Experimentally, Pd (Fm-3m) has a bulk modulus of 176 GPa (polycrystal). Within GGA-PBEsol, Pd [Fm-3m] is found to have a K0 of 216 GPa.

Within r²SCAN, a neutral aluminum antisite on the ruthenium site in Ru2Al3 [I4/mmm] (aluminum-rich, 25 atoms/cell) is found to have a ΔEf of -0.18 eV.

Within GGA-PBE, a (100)-oriented orthorhombic SrRuO3 surface (thickness t = 5.5 Å) is found to have an electronic DOS in a window of about ±0.2 eV centered on the Fermi energy of 0.883 states/eV per atom.

a (010)-oriented GeSi3 surface [P2_1/m] (slab thickness 5.8 Å, H-passivated) was studied in HSE, where its E_vac − E_CBM equals 2.76 eV.

a (100)-oriented KAgTe surface [P4/nmm] (thickness t = 11.8 Å) was studied in GGA-PBEsol, where its mean nearest-neighbour distance equals 2.964 Å, its separation of the film's two opposite outermost atomic planes equals 9.765 Å and its shortest nearest-neighbor distance equals 2.741 Å.

Within MACE-MPA-0 (machine-learned potential), a (11-20)-oriented trigonal Ti2C surface [R-3m] (thickness t = 4.6 Å) is found to have a surface energy σ of 2.75 J/m².

A manganese atom occupying a rhodium lattice site in Ti2Ru3RhAl2 [P4/mmm] (1 of 4 replaced) was studied in MACE-MPA-0 (machine-learned potential), where its substitution energy equals 1.11 eV.

A neutral tungsten-site vacancy in WMoS4 [P-6m2] (+3% biaxial (0001) strain, 24-atom supercell, elemental reference states) was studied in PET-OMat-S+D3(BJ) (machine-learned potential), where its ΔEf equals 6.20 eV.

Within PBE+D3(BJ), a sheet of WSSe [P-3m1] (4-layer slab) is found to have an orientationally averaged effective hole mass (harmonic average) of 0.642 m_0.

A sheet of CdSn3O4 [Amm2] (1 layer) was studied in DFT-LDA, where its ΔEf equals -1.12 eV per atom.

Experimentally, the (110) surface of ZnS (F-43m) has an electron affinity of 3.8 eV ((110) face, photoemission ionisation energy minus band gap). Within GGA-PBEsol, a (110)-oriented zinc-blende ZnS surface (thickness t = 17.0 Å) is found to have an E_vac − E_CBM of 3.76 eV.

Within GGA-PBEsol, a (001) film of NbC (≈11 Å thick, Nb → Ti substitution at the outermost Nb sites) is found to have a work function φ of 4.02 eV.

The (010) surface of CdHgZn2S4 [Cm] (3.9 Å film) was studied in r²SCAN, where its ionization energy equals 6.37 eV.

Neutral copper at an interstitial site in 1T-SnSe2 [P-3m1] (selenium-rich, 27 atoms/cell) was studied in r2SCAN+D3(BJ), where its ΔEf equals 0.61 eV.

Within GGA-PBE, a neutral titanium-site vacancy in BaTiO3 [Pm] (supercell size: 30 atoms) (remark: doubtful) is found to have a total magnetization of the cell of 4 μ_B.

Within HSE06@PBE, a sheet of SnPtS2Se2 [P2/m] (1-layer) is found to have an E_vac − E_CBM of 4.51 eV.